DFT results

When NaBi2TaO6 (R3, No. 146) ((10-10)-plane biaxial strain: -3%) is calculated with DFT (r2SCAN), the total energy per atom referenced to zero strain is 6.229 meV atom⁻¹ and the ⟨σ_∥⟩ (tension positive) is -2.464 GPa.
We ran DFT (PBEsol) on HfSi2C3 (P3m1, No. 156) and found that its wavenumber of the lowest-lying optical phonon at the Brillouin zone centre (negative if imaginary) is -34.94 1/cm.
When Na4OBrI (I4mm, No. 107) is calculated with hybrid DFT (HSE06), the atomic volume is 23.4 Å3/atom.
When CuInSSe (I212121) is calculated with DFT (r2SCAN) (remark: without LO-TO splitting), the highest Γ-point phonon frequency is 300 1/cm.
We ran rVV10 on ScHBrI (P6_3mc, No. 186) (same cell size and shape as YHBrI) (remark: without LO-TO splitting) and found that its highest Γ-point phonon frequency is 866 1/cm.
In the lab, In2Te3 (F-43m) shows a volume of 35.18 Å³/atom (diffraction). When indium(III) telluride (I4_1md, No. 109) is calculated with DFT (PBEsol), the atomic volume is 40.6 Å3/atom.
We ran PET-OMat-S (machine-learned potential) on ScNaTe2 (P-3m1, No. 164) and found that its incompressibility is 32 GPa.
When LiAuH2 (R-3m, No. 166) (-3% axial strain along [11-20] at fixed cross-section) is calculated with PBEsol+D3, the wavenumber of the lowest-lying optical phonon at the Brillouin zone centre (negative if imaginary) is 266.1 1/cm.